L21 Zn2AgAu / DFT-LDA / V/N 15 Å³/atom; vs lab value: volume 15.60 Å³/atom (diffraction)
MnP-type PtSi, +3% biaxial strain in the (100) plane / DFT-LDA / V/N 15 Å³/atom; vs lab value: unstrained PtSi (Pnma): volume 14.95 Å³/atom (diffraction)
rhombohedral YCsS2 (space group R-3m) / HSE / V/N 29 Å³/atom
rhombohedral Ga3In4N2As5 (space group R3m) / r²SCAN / V/N 23 Å³/atom
tetragonal AlAg5 (space group P4/mmm), -1.5% uniaxial strain along [100] / EAM (force field) / V/N 17 Å³/atom
rhombohedral AgMgCl3 (space group R-3), +4.5% biaxial strain in the (0001) plane / PBEsol+D3(BJ) / V/N 21 Å³/atom
rhombohedral SnInAu2 (space group R3m) / GGA-PBEsol / V/N 23 Å³/atom
tetragonal Ru5TaSi4 (space group P4/mmm), at 8 GPa / HSEsol / V/N 12 Å³/atom
tetragonal InAu2Pd (space group P4/mmm) / vdW-DF-C09 / V/N 17 Å³/atom
Pd3Cd (space group R-3m) / HSE12 / V/N 16 Å³/atom
rhombohedral TiBaO3 (space group R3m), +2% biaxial strain in the (10-10) plane / rigid-ion Morse (force field) (remark: doubtful) / V/N 13 Å³/atom; vs lab value: unstrained TiBaO3 (R3m): volume 12.84 Å³/atom (diffraction)
tetragonal AgRuY2C (space group P4/mmm) / HISS / V/N 19 Å³/atom
hexagonal Zn4YMg (space group P6/mmm) / optPBE-vdW / V/N 19 Å³/atom
Si4CGe3 (space group Amm2), at 6 GPa / GFN1-xTB (tight binding) / V/N 19 Å³/atom
orthorhombic CoYLa (space group Immm), at 2 GPa / r²SCAN / V/N 25 Å³/atom
rock-salt ScP / optB88-vdW / V/N 19 Å³/atom; vs lab value: volume 18.74 Å³/atom (diffraction)
YSeF (space group P4/nmm) / r²SCAN / V/N 21 Å³/atom; vs lab value: YSeF (Pnma): volume 21.28 Å³/atom (diffraction)
trigonal BiNiBaO6 (space group P312) / GGA-PBEsol / V/N 15 Å³/atom
Hf2Mn2Al3 (space group P6/mmm) / PET-OMat-S (machine-learned potential) (remark: not the ground state) / V/N 16 Å³/atom
trigonal ZrSn2S3Se3 (space group P3m1), at 2 GPa / PET-OMAD-S+D3(BJ) (machine-learned potential) / V/N 21 Å³/atom
W3Mo5 (space group P-4m2) / r²SCAN / V/N 16 Å³/atom
K2Sn2PSb (space group P3m1) / MACE-MPA-0 (machine-learned potential) / V/N 33 Å³/atom
orthorhombic Nb2Hf2CN3 (space group Pmm2) / r²SCAN / V/N 11 Å³/atom
CuRhAl2 (space group P4/mmm) / HSE / V/N 13 Å³/atom